Computed values

| compound | symmetry | case | experiment | functional | remark | result |
|---|---|---|---|---|---|---|
| Sn3SiCGe3 | Amm2 | - | - | DFT (r2SCAN) | - | V/N 23.8 Å³/atom |
| zinc nitride ZnN6 | P2_1/c | +2% equibiaxial strain in (001) | - | r2SCAN+D3(BJ) | - | minimum optical phonon frequency ω_min at the Γ point (imaginary modes negative) 28.95 cm⁻¹ |
| strontium vanadium oxide SrV2O6 | C2/m | - | - | DFT-PBEsol | - | theoretical energy band gap 2.83 eV |
| 27R-SiC | R3m | +2% uniaxial strain along [0001] | unstrained SiC (27-layer polytype, R3m): volume = 10.34 Å³/atom (diffraction) | Tersoff (force field) | - | V/N 10.5 Å³/atom |
| CuInSSe | Cc | - | - | PET-OMAD-S (machine-learned potential) | - | Debye temperature derived from elastic moduli 238.3 K |
| Na2Hf2O5 | C2/m | - | - | DFT (r2SCAN) | without LO-TO splitting | top zone-centre optical mode 815 cm⁻¹ |
| scandium aluminum nitride Sc5Al2N7 | R-3m | +1.5% equibiaxial strain in (0001) | - | DFT (r2SCAN) | without LO-TO splitting | top zone-centre optical mode 717 cm⁻¹ |
| Rh2FeSb | I4/mmm | - | - | SevenNet-l3i5 (machine-learned potential) | - | ΔHf -0.26 eV/atom |
| magnesium beryllium zinc telluride MgBeZnTe3 | P3m1 | - | - | DFT-PBEsol | - | total (electronic + ionic) dielectric constant 9.5 |
| RbLaS2 | R3m | on the lattice of CsLaS2 | RbLaS2 (R-3m): band gap = 3.84 eV (doped, band edge in photoluminescence excitation) | LDA+SOC | - | theoretical energy band gap 2.56 eV |
| kawazulite (Bi2Te2Se) | - | under uniaxial strain of +3% in the [1-100] direction | unstrained Bi2Te2Se (R-3m): highest zone-centre phonon = 157.7 cm⁻¹ (8 K, Raman scattering) | GFN1-xTB (tight binding) | without LO-TO splitting | top zone-centre optical mode 175 cm⁻¹ |
| indium selenide InSe | Pnnm | - | InSe (phase not stated): density = 5560 kg/m³ | DFT (r2SCAN) | - | cell length a 4.867 Å; b lattice parameter 11.02 Å; c-axis lattice parameter 4.137 Å; density 5.803 g/cc; average nearest-neighbor distance ⟨dNN⟩ 2.647 Å |
| ZnSiN2 | I-42d | -2% biaxial strain in the (110) plane | - | DFT-PBEsol | without LO-TO splitting | top zone-centre optical mode 909 cm⁻¹ |
| Ba2NiZn | R3m | - | - | DFT-PBEsol | - | minimum optical phonon frequency ω_min at the Γ point (imaginary modes negative) 41.31 cm⁻¹ |
| Mn5S4Se | Cm | lattice fixed to that of Cd5S4Se | - | hybrid DFT (HSE06) | - | magnetization M 2.50 μB per atom |
| Cs2HfCl4Br2 | C2/m | - | - | DFT-PBEsol | without LO-TO splitting | top zone-centre optical mode 304 cm⁻¹ |